{"compound": "TiMg2GeS6", "space_group": "R3, No. 146", "method": "MACE-MPA-0 (machine-learned potential)", "remark": "without LO-TO splitting", "top optical phonon [cm⁻¹]": 348}
{"compound": "TaNbN2", "space_group": "P-6m2", "system": "+3% biaxial strain in the (11-20) plane", "method": "PET-MAD-S 1.6 (machine-learned potential)", "remark": "without LO-TO splitting", "top optical phonon [cm⁻¹]": 600}
{"compound": "B4N3P", "space_group": "Cm, No. 8", "system": "under biaxial strain of -0.75% in the (001) plane", "method": "GGA-PBEsol", "remark": "without LO-TO splitting", "top optical phonon [cm⁻¹]": 1089}
{"compound": "SnHfS4", "space_group": "P2/m, No. 10", "method": "SevenNet-l3i5+D3(BJ) (machine-learned potential)", "remark": "without LO-TO splitting", "top optical phonon [cm⁻¹]": 326}
{"compound": "TiNi2Al", "space_group": "Fm-3m", "method": "EAM (force field)", "remark": "without LO-TO splitting", "top optical phonon [cm⁻¹]": 261}
{"compound": "MgSr", "space_group": "Pm-3m, No. 221", "system": "at 4 GPa", "method": "GGA-PBEsol", "remark": "without LO-TO splitting", "top optical phonon [cm⁻¹]": 207}
{"compound": "ZrHfSi2O8", "space_group": "C222, No. 21", "method": "r²SCAN", "remark": "without LO-TO splitting", "top optical phonon [cm⁻¹]": 905, "experiment": "ZrHfSi2O8 (alloy, I41/amd): highest zone-centre phonon 1014 cm⁻¹ (Raman spectroscopy)"}
{"compound": "rock-salt ScN", "space_group": "Fm-3m", "system": "+3.38% shear strain between [110] and [001]", "method": "GGA-PBEsol", "remark": "without LO-TO splitting", "top optical phonon [cm⁻¹]": 312, "experiment": "ScN (Fm-3m): highest zone-centre phonon 340.7 cm⁻¹ (film, spectroscopic ellipsometry)"}
{"compound": "magnesium orthosilicate", "space_group": "P-3m1, No. 164", "method": "rigid-ion Morse (force field)", "remark": "without LO-TO splitting", "top optical phonon [cm⁻¹]": 889, "experiment": "Mg2SiO4 (spinel, Fd-3m): highest zone-centre phonon 837 cm⁻¹ (powder, micro-Raman)"}
{"compound": "Zn3VN3", "space_group": "P63/mmc", "method": "PET-OMAD-S (machine-learned potential)", "remark": "without LO-TO splitting", "top optical phonon [cm⁻¹]": 847}
{"compound": "yttrium orthoaluminate", "space_group": "R32, No. 155", "system": "under uniaxial strain of +2.4% in the [1-100] direction, other dimensions fixed", "method": "MACE-MPA-0 (machine-learned potential)", "remark": "without LO-TO splitting", "top optical phonon [cm⁻¹]": 656}
{"compound": "Ge2CO2", "space_group": "I-4m2", "system": "+0.5% biaxial strain in the (001) plane", "method": "SevenNet-l3i5+D3(BJ) (machine-learned potential)", "remark": "doubtful: it relaxed to a cell whose proportions differ from the given one's by over 8%; without LO-TO splitting", "top optical phonon [cm⁻¹]": 687}
{"compound": "Rb2Sn2O3", "space_group": "R-3m", "system": "on the lattice of K2Sn2O3", "method": "SevenNet-0 (machine-learned potential)", "remark": "without LO-TO splitting", "top optical phonon [cm⁻¹]": 596}
{"compound": "zincblende magnesium telluride", "method": "CHGNet 0.3.0 (machine-learned potential)", "remark": "without LO-TO splitting", "top optical phonon [cm⁻¹]": 166, "experiment": "MgTe (phase not stated): zone-centre TO phonon 235 cm⁻¹ (300 K, Raman spectroscopy)"}